| compound | space group | system | experimental value | functional | remark | mean atomic volume [Å3/atom] |
|---|---|---|---|---|---|---|
| SrMg2Bi2 | I4/mmm | -1% biaxial strain in the (001) plane | - | r2SCAN | - | 30.6 |
| HgCd3S2Se2 | R3m | - | - | r2SCAN | - | 21.8 |
| AgSO4 | P-1 | -1.5% biaxial strain in the (010) plane | - | WC | - | 13.3 |
| 3R-WS2 | R3m | +2.4% uniaxial strain along [1-100] | unstrained WS2 (R3m): volume = 17.74 Å³/atom (diffraction) | GFN1-xTB (tight binding) | doubtful: it relaxed to a cell whose proportions differ from the given one's by over 8% | 17.2 |
| Fr2Tl2I3Br | Pm | -2% uniaxial strain along [001] | - | HSE06 | - | 51.0 |
| strontium aluminum niobium oxide (Sr2AlNbO6) | Fm-3m | - | - | PET-MAD-S 1.6+D3(BJ) (machine-learned potential) | - | 11.7 |
| zinc copper oxide (ZnCuO2) | P4/mmm | - | - | r2SCAN+rVV10 | - | 9.4 |
| intermetallic ScCu4Cd | F-43m | -1.2% biaxial strain in the (110) plane | - | PBEsol | - | 13.8 |
| BaSbAs | P21/m | - | - | PBEsol | - | 31.1 |
| beryllium zinc selenide (BeZn2Se3) | P3m1 | - | - | PBEsol | - | 20.5 |
| Zn5S2Se2Te | R3m | - | - | PET-MAD-S 1.6 (machine-learned potential) | - | 22.5 |
| B4N2PAs | R3m | -1.5% uniaxial strain along [0001] | - | GFN1-xTB (tight binding) | - | 9.2 |
| intermetallic NiPtCuAl | Pmmm | - | - | AM05 | - | 12.4 |
| WMo3Se4Te4 | P3m1 | - | - | rVV10 | - | 23.8 |
| sodium zinc fluoride (Na3ZnF6) | C2/m | - | - | r2SCAN | - | 12.5 |
| InAl2NAs2 | P3m1 | - | - | vdW-DF3-opt2 | - | 20.4 |
| AlBN2 | Pm | - | - | r2SCAN+rVV10 | - | 9.4 |
| intermetallic AuAg5 | P-62m | - | - | PBEsol | - | 16.7 |
| Mo3Ir | Pm-3n | - | - | TPSS | - | 15.4 |
| intermetallic CaCuIn2 | Cmcm | - | volume = 22.09 Å³/atom (diffraction) | vdW-DF-cx | - | 21.9 |
| La2STeH2 | P-3m1 | - | - | LDA | - | 19.3 |
| indium aluminum antimonide (In3AlSb4) | Pmm2 | - | - | PBEsol | - | 33.1 |
| intermetallic PdZn2 | P-3m1 | - | - | vdW-DF3-opt2 | - | 14.5 |
| sodium lanthanum tin oxide (NaLaSn2O6) | R3 | - | - | r2SCAN | doubtful | 12.8 |